First-principles data

Task: estimate the r2SCAN meta-GGA result for Bi5Sb3 in #160 (at 1.5 GPa).
Answer: volume 33 Å³/atom

Task: estimate the PET-OMat-S (machine-learned potential) result for LaNi2B2C in #139.
Answer: volume 12 Å³/atom

Q: What does PET-OMat-S (machine-learned potential) give for MnPtGe in #194?
A: The volume is 15 Å³/atom.

Task: estimate the PBE+U result for Rb3Co2Nb3O12 in #189.
Answer: volume 16 Å³/atom

Task: estimate the PET-OMat-S (machine-learned potential) result for C54 TiSi2 (+2% biaxial strain in the (001) plane).
Answer: volume 15 Å³/atom
As measured, unstrained TiSi2 (Fddd) has a volume of 14.14 Å³/atom (diffraction).

Task: estimate the r2SCAN meta-GGA result for Hf2CN in #123.
Answer: volume 12 Å³/atom

Task: estimate the DFT (PBEsol) result for LiNbNCl in #187 (at 12 GPa).
Answer: volume 12 Å³/atom

Task: estimate the r2SCAN meta-GGA result for ZrTaSi2 in Pmmm.
Answer: volume 17 Å³/atom

Q: What does EAM (force field) give for WTa2 in #164?
A: The volume is 17 Å³/atom.

Q: What does SevenNet-0 (machine-learned potential) give for TiSe2 in #29 (at 2 GPa)?
A: The volume is 20 Å³/atom.
As measured, TiSe2 (P-3m1) at ambient pressure has a volume of 21.60 Å³/atom (diffraction).

Q: What does MACE-MPA-0 (machine-learned potential) give for LaNiIn2 in #65?
A: The volume is 24 Å³/atom.

Q: What does DFT (PBE) give for MgZnO2 in #156 (-1% biaxial strain in the (0001) plane)?
A: The volume is 12 Å³/atom.

Q: What does PET-OMat-S (machine-learned potential) give for Sc3InN4 in #166 (+2.4% uniaxial strain along [1-100])?
A: The volume is 12 Å³/atom.

Q: What does rigid-ion Morse (force field) give for Mg3ZnO4 in #221 (-0.8% biaxial strain in the (001) plane)?
A: The volume is 9 Å³/atom.

Q: What does PET-OMat-S (machine-learned potential) give for InAlB2N4 in #6?
A: The volume is 10 Å³/atom.

Q: What does DFT (PBE) give for W7Ta in P-4m2?
A: The volume is 16 Å³/atom.

Q: What does DFT (PBEsol) give for K2CoI4 in #11?
A: The volume is 39 Å³/atom.

Q: What does DFT (PBE) give for Ti5SnAs6 in #12?
A: The volume is 19 Å³/atom.

Task: estimate the MS2 result for TiTaAl2 in #65.
Answer: volume 16 Å³/atom

Task: estimate the DFT (PBEsol) result for CrMoO6 in #99.
Answer: volume 13 Å³/atom

Task: estimate the DFT (PBE) result for RuCoH3 in #63.
Answer: volume 7 Å³/atom

Task: estimate the PBE+D3(BJ) result for InNbS2Se2 in #6.
Answer: volume 23 Å³/atom

Task: estimate the DFT-LDA result for rock-salt PbSe in Fm-3m (started as R3m).
Answer: volume 28 Å³/atom
Experimentally, it has a volume of 28.67 Å³/atom (298 K, diffraction).

Task: estimate the DFT (PBEsol) result for Nb2CN in #59 (-1% uniaxial strain along [001]).
Answer: volume 11 Å³/atom